Crystal; Symmetry; System; Functional; Minimum direct gap from r²SCAN-based G₀W₀ [eV]; Direct QP gap minus fundamental QP gap (G_0W_0 from r2SCAN) [eV]; measured
ordered Cs0.5Rb0.5O; Pmmn; -; G0W0 from r2SCAN; 4.09; 0.06; -
Li2BaSnS4; I-42m; start: r²SCAN; G0W0 from r2SCAN; 4.33; 0.00; band gap 3.07 eV (tetragonal)
LiIn2PS2; P-4m2; start: r²SCAN; G0W0 from r2SCAN; 2.30; 0.00; -
MgH2; R3; -; G0W0 from r2SCAN; 6.86; 0.29; -
BaTiO2F2; Cc; -; G0W0 from r2SCAN; 5.67; 0.06; -
Ra2SrHf3O9; Fmmm; start: r²SCAN; G0W0 from r2SCAN; 5.83; 0.00; -
Ga3IrSeS2; Cm; start: r²SCAN; G0W0 from r2SCAN; 2.69; 0.29; -
CaIn2P2; P6_3/mmc; start: r²SCAN; G0W0 from r2SCAN; 1.35; 0.07; -
chalcopyrite MgSiAs2; I-42d; -; G0W0 from r2SCAN; 2.09; 0.00; optical gap 1.83 eV (at an unstated temperature)
RbB5C; P4mm; -; G0W0 from r2SCAN; 2.05; 0.04; -
Na2LiPS4; I-42m; -; G0W0 from r2SCAN; 4.32; 0.00; -
Hg2GeS4; I-4; start: r²SCAN; G0W0 from r2SCAN; 2.13; 0.00; -
mercurous tungstate (Hg2WO4); C2/c; start: r²SCAN; G0W0 from r2SCAN; 3.87; 0.58; -
NaBe4P3; P4/mmm; start: r²SCAN; G0W0 from r2SCAN; 1.97; 0.55; -
CsNaAc2O4; P3m1; -; G0W0 from r2SCAN; 5.17; 0.10; -
NaCaAs; Pnma; -; G0W0 from r2SCAN; 2.19; 0.00; -
cesium metaarsenite (CsAsO2); Ama2; -; G0W0 from r2SCAN; 6.24; 0.21; -
HgCdSiTe4; I-4; -; G0W0 from r2SCAN; 1.88; 0.00; -
RhSeCl; P63mc; -; G0W0 from r2SCAN; 2.34; 0.10; -
magnesium thioaluminate (MgAl2S4); Pnma; -; G0W0 from r2SCAN; 4.84; 0.01; band gap 4.14 eV (single crystal, 300 K, optical energy gap)
cubic barium zirconate; Pm-3m; -; G0W0 from r2SCAN; 5.47; 0.31; smallest direct gap 5.3 eV (cubic perovskite, Γ-Γ)
ordered Ga0.5Al0.5As; P-4m2; -; G0W0 from r2SCAN; 2.26; 0.00; -
Sr2Ca2SbBr5; Immm; start: r²SCAN; G0W0 from r2SCAN; 2.96; 0.00; -
Sr(HF2)F; P4/nmm; start: r²SCAN; G0W0 from r2SCAN; 11.69; 0.02; -
Na2TeO3; Cc; -; G0W0 from r2SCAN; 5.34; 0.00; -
magnesium indium selenide (MgIn2Se4); Fd-3m; start: r²SCAN; G0W0 from r2SCAN; 2.08; 0.00; -
SrZnSnSe4; I222; start: r²SCAN; G0W0 from r2SCAN; 3.20; 0.29; -
Ra2TiO4; C2/m; -; G0W0 from r2SCAN; 5.60; 0.10; -
bismuth phosphate (BiPO4); C2; start: r²SCAN; G0W0 from r2SCAN; 5.91; 0.00; -
HfSeS2; Pm; start: r²SCAN; G0W0 from r2SCAN; 1.74; 0.28; -
indium(I) tetrafluoroborate (InBF4); Pnma; start: r²SCAN; G0W0 from r2SCAN; 7.81; 0.02; -
HfTiO4; I-4m2; -; G0W0 from r2SCAN; 4.33; 0.36; -